DFT results

Formula  Symmetry  Case  Theory  Remark  Result  experimental value
tetragonal Rh-Sn compound RhSn₂  I4/mcm  -  PBE  -  formation energy from the elements -0.4 eV/atom  -
NaCl-type CeN  -  -  rev-vdW-DF2  -  calculated E_g 0.0 eV  band gap = 0 eV (a metal, no gap)
hexagonal titanium silicide Ti₅Si₃  P6₃/mcm  -  r2SCAN+rVV10  -  net magnetization 0.0 μ_B/atom  -
hcp Co  -  -  vdW-DF3-opt2  -  local spin moment on Co 1.64 Bohr magnetons  ordered moment = 1.71 μB (powder, for Co)
rocksalt RbCl  -  -  MS2  without LO-TO splitting  ω_max(Γ) 112 cm^-1  RbCl (Fm-3m): highest zone-centre phonon = 118 cm⁻¹ (film, far-infrared transmission)
iridarsenite (IrAs₂)  -  -  LAK  -  formation energy from the elements -0.5 eV/atom  -
AlV4S8  F-43m  -  PBE  -  formation energy from the elements -1.0 eV/atom  -
cubic lead fluoride PbF₂  Fm-3m  -  revPBE  -  longitudinal sound speed 3.46 km/s; shear sound velocity 1.70 km/s; Debye temp. 214 K  longitudinal speed of sound = 3.407 km/s (fluorite, single crystal, 298 K, Hill average of single-crystal constants, resonance), transverse speed of sound = 1.72 km/s (fluorite, polycrystal), Debye temperature = 218 K (β)
hexagonal rhenium carbide Re₂C  P6₃/mmc  -  PBEsol  -  K_0 430 GPa  bulk modulus = 375 GPa (single crystal, single-crystal XRD under compression)
Na2WO4  Fd-3m  -  RPBE  of the electrons alone, at long wavelengths  refractive index (RI) 1.64; Δn 0.000  refractive index = 1.679 (powder, at 589 nm, grain immersion)
monoclinic LiCrGe₂O₆  P2₁/c  -  PBEsol  -  local spin moment on Cr 2.27 Bohr magnetons  ordered moment = 2.33 μB (for Cr)
rocksalt YbS  Fm-3m  -  r2SCAN-L  -  lattice parameter along the a axis 5.565 Å  a = 5.687 Å (NaCl type, 298 K)
rock-salt CsF  Fm-3m  -  PBE+D3  -  lattice parameter along the a axis 6.049 Å  a = 6.008 Å (diffraction)
α-Bi₂O₂(SeO₃)  Aem2  -  HSEsol  -  V/N 16 Å³ per atom  volume = 15.91 Å³/atom (293 K, diffraction)
orthorhombic SrPbO3  Pnma  -  LAK  -  formation energy from the elements -1.9 eV/atom  formation enthalpy = -949.4 kJ/mol, or -1.968 eV/atom (powder, 298.15 K, isoperibol solution calorimetry in 6M HCl)
orthorhombic CsPbBr₃  -  on the r2SCAN+rVV10 structure  r2SCAN0  -  calculated direct gap E_g^dir 3.53 eV  -
eitelite Na₂Mg(CO₃)₂  -  -  HSE06  -  lattice parameter along the a axis 4.933 Å; lattice parameter c 16.475 Å  a = 4.96, c = 16.53 Å
wurtzite AlN  P63mc  -  HSE06  the highest of several in any direction  LO phonon frequency at Γ 930 cm^-1  zone-centre LO phonon = 910 cm⁻¹
rock-salt CaO  Fm-3m  -  r2SCAN0  -  calculated E_g 6.4 eV  band gap = 7.0 eV
orthorhombic Eu₃Sb₄S₉  Pnma  -  B3LYP  it relaxed far from the starting structure  calculated direct gap E_g^dir 1.10 eV  -
orthorhombic Co₂SiO₄  Pnma  -  B3LYP  -  V/N 11 Å³ per atom  volume = 10.56 Å³/atom (diffraction)
tetragonal NaYTe₄O₁₀  P4₂/nbc  -  vdW-DF3-opt2  -  V/N 17 Å³ per atom  volume = 16.82 Å³/atom (298 K, diffraction)
ZrSiO4  I41/amd  -  SCAN  -  V/N 11 Å³ per atom  volume = 10.90 Å³/atom (diffraction)
hexagonal titanium gallium nitride Ti₂GaN  P6₃/mmc  -  r²SCAN  -  lattice parameter along the a axis 2.997 Å; lattice parameter c 13.261 Å  a = 3, c = 13.3 Å
α-WCl₆  -  -  HSE06  -  formation energy from the elements -0.9 eV/atom  formation enthalpy = -602.5 kJ/mol (298 K)
tetragonal KIO₄  I4₁/a  -  HSE06  -  lattice parameter along the a axis 5.815 Å; lattice parameter c 12.688 Å  a = 5.75, c = 12.63 Å (tetragonal)
monoclinic Ba₆SbB₃S₁₂  P2₁/c  -  HSEsol  -  formation energy from the elements -1.6 eV/atom  -
monoclinic CaAlSiN₃  Cc  -  r²SCAN  -  formation energy from the elements -1.5 eV/atom  -
AsSeI  P21/c  -  PBE+D3  -  V/N 28 Å³ per atom  volume = 30.09 Å³/atom (diffraction)
EuSe2  I4/mcm  -  r²SCAN  -  local spin moment on Eu 6.74 Bohr magnetons  -
monoclinic ZrO₂  -  -  LAK  -  lattice parameter along the a axis 5.209 Å; cell length b 5.239 Å; lattice parameter c 5.417 Å; β angle 99.26 deg  a = 5.148, b = 5.203, c = 5.316 Å (on the paper's own axes)
B20 MnSi  -  -  BEEF-vdW  -  V/N 12 Å³ per atom  volume = 11.84 Å³/atom (diffraction)